DFT results

At the PET-OMat-S (machine-learned potential) level, Ta₃W₂Ru (Cmmm, no. 65) shows a mean atomic volume of 16.7 Å^3/atom.

According to r2SCAN+D3(BJ), C₂H₇ClN₄O₅ (P2₁/c, no. 14) has a mean atomic volume of 9.2 Å^3/atom.

At the vdW-DF3-opt1 level, Pd₂CuSn (P4/mmm, no. 123) shows a mean atomic volume of 15.3 Å^3/atom.

According to PBEsol, Ti₂PdNiSi₄ (Pm, no. 6) (-2.4% uniaxial strain along [010]) has a mean atomic volume of 13.4 Å^3/atom.

At the PBEsol level, MgTi₂TaO₆ (R3, no. 146) shows a mean atomic volume of 10.5 Å^3/atom.

According to WC, Pb₂Zn₃S₂Se₃ (Imm2, no. 44) has a mean atomic volume of 26.8 Å^3/atom.

According to r2SCAN+rVV10, FeSi2 (C2/m) has a mean atomic volume of 12.0 Å^3/atom. In experiments on FeSi2 (P4/mmm), the volume is 12.47 Å³/atom (diffraction).

According to BLYP, La₂RhPt₃Sn₄ (P4̄m2, no. 115) (at 6 GPa) has a mean atomic volume of 23.1 Å^3/atom.

According to LDA, C₈H₆Br₄ (P1̄, no. 2) (at 2 GPa) has a mean atomic volume of 12.0 Å^3/atom. Experimentally, C8H6Br4 (P-1) at ambient pressure has a volume of 14.70 Å³/atom (100 K, diffraction).

According to PBEsol, Mo₄N₃ (C2/m, no. 12) has a mean atomic volume of 10.6 Å^3/atom.

According to PET-OMAD-S (machine-learned potential), Sc₂GeTe₄ (I4̄m2, no. 119) has a mean atomic volume of 28.0 Å^3/atom.

At the PET-OMAD-S+D3(BJ) (machine-learned potential) level, AuInTe₂ (I4̄2d, no. 122) shows a mean atomic volume of 31.7 Å^3/atom.

At the HSEsol level, Rh₃Ni₃Cu₂Al₈ (P4/mmm, no. 123) shows a mean atomic volume of 12.4 Å^3/atom.

According to MACE-MPA-0 (machine-learned potential), Mn6CAs2 (P-31m) (at 10 GPa) has a mean atomic volume of 11.4 Å^3/atom.

At the HSE06 level, LiNbO3-type lithium metatantalate (-1% uniaxial strain along [1-100]) shows a mean atomic volume of 10.4 Å^3/atom. Experiment gives unstrained LiTaO3 (R3c) a volume of 10.57 Å³/atom (293 K, diffraction).

At the PBEsol level, HfZrSnSe6 (P3m1) (at 0.5 GPa) shows a mean atomic volume of 24.2 Å^3/atom.

According to HSE06, AlB2-type NbB2 (P6/mmm) has a mean atomic volume of 9.1 Å^3/atom.

According to r2SCAN, CoCu (P3̄m1, no. 164) (at 10 GPa) has a mean atomic volume of 10.6 Å^3/atom.

According to HSE06, BaLa5Te8 (I-4) has a mean atomic volume of 33.2 Å^3/atom.

At the r2SCAN+D3(BJ) level, C2P4O4Se3 (C2/c) shows a mean atomic volume of 19.3 Å^3/atom.

At the PBEsol level, Ta2Ir5Fe (Amm2) shows a mean atomic volume of 14.3 Å^3/atom.

According to PBEsol, MoIr₃Co₂ (P6̄m2, no. 187) has a mean atomic volume of 13.2 Å^3/atom.

According to PET-MAD-S 1.6 (machine-learned potential), SnPb₄SeTe₄ (I4/mmm, no. 139) has a mean atomic volume of 33.7 Å^3/atom.

At the SCAN+rVV10 level, FePt (iron platinum) (R3̄m, no. 166) shows a mean atomic volume of 13.4 Å^3/atom. In experiments on FePt (P4/mmm), the volume is 13.70 Å³/atom (diffraction).

At the MS-PBEl level, LiS (P63/mmc) (+1.5% biaxial strain in the (0001) plane) shows a mean atomic volume of 17.3 Å^3/atom.

At the PET-OMat-S+D3(BJ) (machine-learned potential) level, Hf₃Br₂Cl₄ (P3m1, no. 156) (-2.25% biaxial strain in the (0001) plane) shows a mean atomic volume of 21.4 Å^3/atom.

According to PET-MAD-S 1.6 (machine-learned potential), CdSnMg₂Te₄ (I4̄, no. 82) has a mean atomic volume of 37.0 Å^3/atom.

According to vdW-DF-C09, Mg₃Hg₂STe₄ (R3m, no. 160) has a mean atomic volume of 32.1 Å^3/atom.

According to MACE-MPA-0 (machine-learned potential), HfSiGe₂O₈ (P1̄, no. 2) (P-1 order with 67% unlike pairs) has a mean atomic volume of 9.9 Å^3/atom.

According to PET-OMat-S (machine-learned potential), SrMg2InGe (I4mm) (at 3 GPa) has a mean atomic volume of 24.4 Å^3/atom.

According to HSE06, Hf₄Fe₃Ir (P4/mmm, no. 123) (remark: doubtful) has a mean atomic volume of 17.3 Å^3/atom.

According to r2SCAN, V₃W₅ (Im3̄m, no. 229) has a mean atomic volume of 14.9 Å^3/atom.